Simulation summary

HSE06+D3 gives BiAsTe3 in R3m (remark: without spin-orbit coupling) a computed Eg of 0.51 eV.
DD-RSH-CAM with spin-orbit coupling gives B3 MgTe a computed Eg of 3.70 eV. As measured, it has a band gap of 3.6 eV.
r2SCAN gives Y3Te2S2 in C2/m a computed Eg of 0.00 eV.
an optimally tuned hybrid with spin-orbit coupling gives monoclinic Sn(OH)Cl in C2/m, monoclinic a computed Eg of 4.15 eV.
HSE06 gives CuMg2GaSe4 in I-4 a computed Eg of 2.21 eV.
HSE06 gives tetragonal LaBi2O4I in P4/mmm, tetragonal a computed Eg of 1.98 eV.
HSE06 gives hexagonal CsAlF4 in P-62m, hexagonal a computed Eg of 9.33 eV.
LDA gives monoclinic Hf2ZrO in Cc, monoclinic a computed Eg of 0.00 eV.
r2SCAN gives triclinic Ca2La2MgTi3O12 in P1, triclinic a computed Eg of 2.69 eV.
r2SCAN+rVV10 predicts that monoclinic V8O in C2/m, monoclinic has a computed Eg of 0.00 eV.
r2SCAN+U gives monoclinic WSi2O6 in C2/c, monoclinic a computed Eg of 1.92 eV.
DD-RSH-CAM with spin-orbit coupling predicts that Li4BiInO6 in C2 has a computed Eg of 4.84 eV.
GW (G₀W₀@r2SCAN) predicts that monoclinic Ca6OS5 in C2/m, monoclinic (start: r²SCAN) has a computed Eg of 4.50 eV.
HSE06 predicts that trigonal LaAgTe2 in P3m1, trigonal has a computed Eg of 1.95 eV.
HSE06 gives monoclinic CdAl4As4S in Cm, monoclinic a computed Eg of 0.93 eV.
DD-RSH-CAM with spin-orbit coupling predicts that tetragonal ordered MgSn0.5Si0.5P2 in I-4, tetragonal has a computed Eg of 2.49 eV.
r2SCAN+U predicts that tetragonal NiGeO4 in I4_1md, tetragonal has a computed Eg of 0.00 eV.
HSE06 predicts that trigonal CdAs2O6 in P-31m, trigonal has a computed Eg of 4.20 eV.
r2SCAN predicts that HfVSi in P4/nmm has a computed Eg of 0.00 eV.
r2SCAN+rVV10 predicts that hexagonal BaIn2P2 in P6_3/mmc, hexagonal has a computed Eg of 0.56 eV.
HSE06+D3 predicts that rhombohedral HfGeO3 in R-3, rhombohedral has a computed Eg of 3.25 eV.
an optimally tuned hybrid predicts that HT-clinoenstatite MgSiO3 has a computed Eg of 8.60 eV. As measured, MgSiO3 (enstatite, Pbca) has a band gap of 8.8 eV (300 K, normal-incidence specular reflectance).
HSE06 gives PbCl2-type CaF2 a computed Eg of 10.02 eV. As measured, CaF2 (Fm-3m) has a band gap of 12.2 eV.
HSE06 predicts that orthorhombic BaSbTe3 in P2_12_12_1, orthorhombic has a computed Eg of 0.86 eV.
HSE06 predicts that Sc2SnTe4 in C2/m has a computed Eg of 0.36 eV.
TASK gives Sr2P2Se6 in P21/c a computed Eg of 3.25 eV.
HSE06 gives tetragonal Li6Si2O7 in P-42_1m, tetragonal a computed Eg of 6.75 eV.
r2SCAN+U gives triclinic Cu3Zn(P2O7)2 in P1, triclinic a computed Eg of 2.37 eV.
r2SCAN predicts that tetragonal ordered MgSe0.2S0.8 in I4/mmm, tetragonal has a computed Eg of 3.22 eV.
r2SCAN+rVV10 gives PrLuO3 perovskite (remark: 4f levels left out) a computed Eg of 4.99 eV.
r2SCANh gives monoclinic LaP2 in Cc, monoclinic a computed Eg of 1.13 eV.
HSEsol gives Mg4CdTe5 in I-4 a computed Eg of 2.90 eV.